formula & space group & system & method & remark & theoretical band gap [eV] & lab value \\
\hline
BiLaO4 & I41/a & on the lattice of LaSbO4 & DFT-HSE06 & - & 2.82 & - \\
cubic antiperovskite Mg3NSb & - & on the lattice of Mg3NBi & r2SCAN+SOC & - & 1.01 & Mg3NSb (Pm-3m): smallest direct gap 1.3 eV (film, 295 K, optical absorption onset) \\
HgBa & Pm-3m & - & DFT (LDA) & - & 0.00 & band gap 0 eV (CsCl type, a metal, no gap) \\
NaKTeBr6 & P312 & - & DD-r2SCANH & - & 4.33 & - \\
Cd2Sn2As2BiSb & C2 & +1.2% uniaxial strain along [100] & DFT-PBEsol & - & 0.00 & - \\
Be2Mg2SeTe3 & R3m & - & DD-RSH-CAM & - & 3.32 & - \\
ThCdLi2Te4 & P2/m & - & CAM-B3LYP & - & 3.88 & - \\
PbSnSe2 & P63mc & - & DFT-HSE06 & - & 0.82 & - \\
NbTaN2 & P31m & - & LDA (VWN) & - & 0.00 & - \\
half-Heusler ZrNiGe & F-43m & +3% biaxial strain in the (001) plane, other dimensions held & GW (G0W0@HSE06) & - & 1.21 & - \\
SnCu3Rh6Si2 & Immm & - & DFT-r2SCAN & - & 0.00 & - \\
La2SrS2F4 & I4/mmm & +1% biaxial strain in the (001) plane & DFT-r2SCAN & - & 2.29 & - \\
Sn2Si3 & Imm2 & - & DFT-HSE06 & doubtful & 0.30 & - \\
Zn2MgO3 & I-4m2 & -1% biaxial strain in the (001) plane & DFT-PBEsol & - & 1.39 & Zn2MgO3 (alloy, P63mc): band gap 3.99 eV (film, optical transmission) \\
CsH2I & Pmmn & +0.8% biaxial strain in the (001) plane & evGW@r2SCAN & doubtful: the differences between the cells may be largely numerical noise or rounding & 7.98 & - \\
SnSc2PbO6 & R3 & - & DFT-HSE06 & - & 3.55 & - \\